Na6O2BrI (space group P4/mmm) was studied in PBE, where its effective mass of electrons equals 0.29 mₑ.
Within PBEsol, Tl2Cs2Br3Cl3 (space group No. 42) (-0.8% uniaxial strain along [010]) (remark: doubtful: the gap is so narrow that the bands may be inverted) is found to have an effective mass of electrons of 0.22 mₑ.
Within r2SCAN, ordered InP0.6As0.4 (space group No. 160) is found to have a calculated band gap of 0.56 eV. Experimentally, InP0.6As0.4 (alloy, F-43m) has a band gap of 0.93 eV (film, 4 K, photoluminescence).
ordered GeS0.25Se0.75 (space group No. 123) was studied in r2SCAN, where its minimum optical phonon frequency ω_min at the Γ point (imaginary modes negative) equals -142.5 cm-1.
SnHfCl8 (space group No. 3) (on the lattice of HfTiCl8) was studied in PBE+D3(BJ), where its mean nearest-neighbor separation equals 2.382 Å and its ⟨d⟩ from the Sn site to its 6 NNs equals 2.491 Å.
Within vdW-DF-cx, Zr2Hf4C3N3 (space group No. 8) (+2.4% biaxial strain in the (010) plane) is found to have a density of states N(E) averaged over approximately EF ± 0.4 eV of 0.240 states/eV per atom.
Within GLLB-SC, ordered Ga1.5Al0.5O3 (space group No. 8) (+1.6% uniaxial strain along [010], other dimensions held) is found to have a calculated band gap of 4.65 eV. Experimentally, Ga1.5Al0.5O3 (alloy, monoclinic beta, C2/m) has a band gap of 5.15 eV (film, XPS energy loss onset).
Within EAM (force field), Ni2FeCo (space group No. 99) (+1% uniaxial strain along [001]) is found to have a mean atomic volume of 11.1 Å3/atom.
cubic perovskite TiSrO3 (-2.4% uniaxial strain along [110]) was studied in HSE06, where its calculated band gap equals 3.25 eV. In experiments on unstrained TiSrO3 (perovskite, Pm-3m), the band gap is 3.26 eV.
Within LDA, GaAlN2 (space group P4/mmm) (remark: doubtful: it includes the strain energy of another functional's geometry) is found to have a formation energy from the elements of -0.96 eV/atom.
Within optB88-vdW, SiO2 (space group P6222) (at 6 GPa) is found to have a mean atomic volume of 13.2 Å3/atom. Experimentally, SiO2 (P6222) at ambient pressure has a volume of 13.23 Å³/atom (diffraction).
Hg2Mg2S3Se (space group No. 156) was studied in SevenNet-l3i5 (machine-learned potential), where its Voigt–Reuss–Hill shear modulus equals 15.82 GPa, its Young's modulus (Voigt–Reuss–Hill average) equals 42.77 GPa, its C11 equals 71.81 GPa, its C12 equals 41.31 GPa, its C13 equals 32.85 GPa and its C33 equals 75.67 GPa.
YLa3O6 (space group No. 6) (-1.5% biaxial strain in the (001) plane) was studied in LDA, where its calculated band gap equals 3.63 eV.
Within r2SCAN, SbAl5PAs5 (space group Cm) is found to have a mean atomic volume of 23.6 Å3/atom.
Within LDA, CrTaC2 (space group R-3m) is found to have a net spin moment of 0.35 Bohr magnetons per atom.
Within r2SCAN, a two-dimensional structure of MoW3S7Te (+2.4% biaxial strain in its plane) is found to have a mh* (harmonic average over directions) of 1.589 mₑ, a strain energy Es of 17.39 meV atom⁻¹ and a mean in-plane 2D stress (positive = tensile) of 3.792 N/m.
ordered Al1.5Ga0.5O3 (space group No. 155) (R32 order with 46% unlike pairs) was studied in MACE-MPA-0 (machine-learned potential), where its mean atomic volume equals 9.0 Å3/atom.
Within GFN1-xTB (tight binding), ordered Si0.5Ge0.5 (space group No. 6) (+0.8% uniaxial strain along [010]) is found to have a mean atomic volume of 23.2 Å3/atom.
Within PET-OMat-S (machine-learned potential), PbVO4 (space group No. 65) (remark: not the ground state) is found to have a Voigt–Reuss–Hill shear modulus of 72.57 GPa, a Young's modulus (Voigt–Reuss–Hill average) of 190.1 GPa, a Hill-averaged Poisson ratio of 0.310, a longitudinal sound velocity vl (polycrystalline) of 6.048 km/s, an isotropic aggregate VS of 3.174 km/s and a ΘD (elastic) of 456.9 K.
Al7Co4Ir (space group No. 47) (+1% biaxial strain in the (001) plane) was studied in PBE, where its length of lattice vector a equals 4.210 Å, its unit cell dimension b equals 5.341 Å, its cell length c equals 8.098 Å, its D_calc equals 5.624 g/cm³, its mean nearest-neighbor separation equals 2.436 Å and its min. Co–1NN distance equals 2.400 Å.
Within PBEsol, ordered Mg0.25Zn0.75S (space group No. 6) is found to have a length of lattice vector a of 6.277 Å, a unit cell dimension b of 3.833 Å, a cell length c of 6.661 Å, a D_calc of 3.612 g/cm³, a mean nearest-neighbor separation of 2.331 Å and a lattice parameter β (conventional cell) of 90.04 °.
Within r2SCAN+rVV10, PtS2 (space group No. 164) (remark: doubtful: it relaxed to a cell whose proportions differ from the given one's by over 8%) is found to have a minimum optical phonon frequency ω_min at the Γ point (imaginary modes negative) of 304.3 cm-1.
SiS2-type BeBr2 was studied in HSE06@PBE, where its calculated band gap equals 6.53 eV.
PtSnTe4 (space group No. 156) was studied in PBEsol, where its calculated band gap equals 0.00 eV.
MoNbTaP3 (space group No. 146) (-0.8% biaxial strain in the (10-10) plane) was studied in PBEsol, where its mean atomic volume equals 14.9 Å3/atom.
Al4N3F3 (space group No. 5) (+2% biaxial strain in the (001) plane) was studied in r2SCAN, where its effective mass of electrons equals 0.36 mₑ.
Within r2SCAN, ordered GaAs0.6Sb0.4 (space group No. 8) (remark: doubtful: the gap is so narrow that the bands may be crossed or inverted) is found to have a calculated min. direct gap of 0.116 eV. Measurements on GaAs0.6Sb0.4 (alloy, F-43m) find a band gap of 0.95 eV (298 K, E0 transition; flash-evaporated films and bulk samples, optical measurement).
Sn2RbCsBr6 (space group No. 123) was studied in PET-OMat-S (machine-learned potential), where its B0 equals 19 GPa.
A two-dimensional structure of NbS2 was studied in PBE, where its workfunction equals 6.13 eV.
Within LDA, BiSnSbS4 (space group No. 160) (remark: doubtful: it includes the strain energy of another functional's geometry) is found to have a formation energy from the elements of -0.39 eV/atom.
HfZr (space group P-6m2) was studied in r2SCAN, where its minimum optical phonon frequency ω_min at the Γ point (imaginary modes negative) equals 93.15 cm-1.
Within LAK, AlCu (space group Pm-3m) is found to have a density of states N(E) averaged over approximately EF ± 0.2 eV of 0.309 states/eV per atom and an average Fermi velocity of 8.567 10⁵ m/s.